CdZn3Se4 in I-42m, No. 121 | DFT-r2SCAN | B0 61 GPa
verbeekite (palladium diselenide) | DFT-r2SCAN | B0 54 GPa
CuTi4Se8 in C2/m, No. 12 | r2SCAN+rVV10 | B0 58 GPa
AgGaO2 in Pna21 | r2SCAN+rVV10 | B0 93 GPa; vs measured: AgGaO2 (3-layer polytype, R-3m): bulk modulus = 169 GPa (powder, synchrotron XRD to 9.7 GPa)
rosiaite-type manganese antimonate | r2SCAN+U | B0 130 GPa
Mg5O2(AsO4)2 in P-1, No. 2 | r2SCAN+U | B0 68 GPa
CaGaP in Pnma, No. 62 | DFT-r2SCAN | B0 58 GPa
CuPdS2 in Pmna, No. 53 | DFT-r2SCAN | B0 95 GPa
Hf9Mo4Co in P63/mmc | DFT-r2SCAN | B0 148 GPa
Ge3Te4 in Fd-3m, No. 227 | DFT-r2SCAN | B0 47 GPa
MgHgZn2S4 in I-42m, No. 121 | DFT-r2SCAN | B0 68 GPa
Li2BiNi3O8 in P4332, No. 212 | r2SCAN+U | B0 119 GPa
Ti2Si3 in Fmmm, No. 69 | DFT-r2SCAN | B0 138 GPa
Fe3Co2 in R-3m | DFT-r2SCAN | B0 193 GPa
CuAu-ordered Ga2SbAs in P-4m2 | r2SCAN+rVV10 | B0 64 GPa
V8GaC4 in C2/m | DFT-r2SCAN | B0 216 GPa
YCo12B6 in R-3m, No. 166 | DFT-r2SCAN | B0 215 GPa
V3Mn3Si2 in R32, No. 155 | DFT-r2SCAN | B0 87 GPa
Ca6N3I2Cl in P-3m1 | DFT-r2SCAN | B0 58 GPa
Ti8O13 in R-3 | r2SCAN+U+rVV10 | B0 164 GPa
CdGaAsS in R3m, No. 160 | DFT-r2SCAN | B0 66 GPa
Ba5YO6 in C2/m | r2SCAN+rVV10 | B0 86 GPa
Lu3Fe7Co2 in R-3m, No. 166 | DFT-r2SCAN | B0 124 GPa
PtAg2 in P-3m1, No. 164 | DFT-r2SCAN | B0 154 GPa
Ba2MnTeO6 in Fm-3m, No. 225 | r2SCAN+U | B0 128 GPa
magnesium metasilicate in P-1, No. 2 | DFT-r2SCAN | B0 111 GPa; vs measured: MgSiO3 (perovskite, Pnma): bulk modulus = 258 GPa (K' assumed 4, DAC powder XRD)
Zn4TeS3 in R3m | r2SCAN+rVV10 | B0 71 GPa
barium orthotitanate in P21/c, No. 14 | r2SCAN+rVV10 | B0 72 GPa
CaSc9ZrO15(BO3) in P63/m, No. 176 | DFT-r2SCAN | B0 168 GPa
Zr8C3N4 in R-3m, No. 166 | DFT-r2SCAN | B0 226 GPa
La9Co2Sn3 in P-3m1, No. 164 | DFT-r2SCAN | B0 42 GPa
La3InTe6 in Cmc21 | r2SCAN+rVV10 | B0 39 GPa